DFT results

Task: estimate the DFT-HSE06 result for B-type scandia.
Answer: atomic volume 11 A^3/atom
Experimentally, Sc2O3 (Ia-3) has a volume of 11.96 Å³/atom (diffraction).

Q: What does DFT-r2SCAN give for Ta3FeC3 (P4/nmm, no. 129)?
A: The atomic volume is 11 A^3/atom.

Task: estimate the DFT-r2SCAN result for Mg3MnN (Pm-3m, no. 221).
Answer: atomic volume 16 A^3/atom

Task: estimate the DFT-r2SCAN result for HfIrAl (Pnma, no. 62).
Answer: atomic volume 17 A^3/atom

Q: What does r²SCAN+U give for Fe2VO4F2 (P21, no. 4)?
A: The atomic volume is 11 A^3/atom.

Task: estimate the DFT-PBE result for WOs2 (I4/mmm).
Answer: atomic volume 15 A^3/atom

Task: estimate the r²SCANh result for ZrIrZnAl (F-43m, no. 216).
Answer: atomic volume 16 A^3/atom

Task: estimate the DFT-r2SCAN result for Pd3PbBiS2 (R-3m, no. 166).
Answer: atomic volume 21 A^3/atom

Q: What does DFT-r2SCAN give for KLaTi2O6 (P4/mmm, no. 123)?
A: The atomic volume is 12 A^3/atom.

Q: What does HSEsol give for CsCu2Cl3 (Cmcm, no. 63)?
A: The atomic volume is 26 A^3/atom.
In the lab, it shows a volume of 26.32 Å³/atom (diffraction).

Task: estimate the DFT-r2SCAN result for Pa2USn (P4/mmm).
Answer: atomic volume 24 A^3/atom

Q: What does DFT-r2SCAN give for V4NiP (I422, no. 97)?
A: The atomic volume is 12 A^3/atom.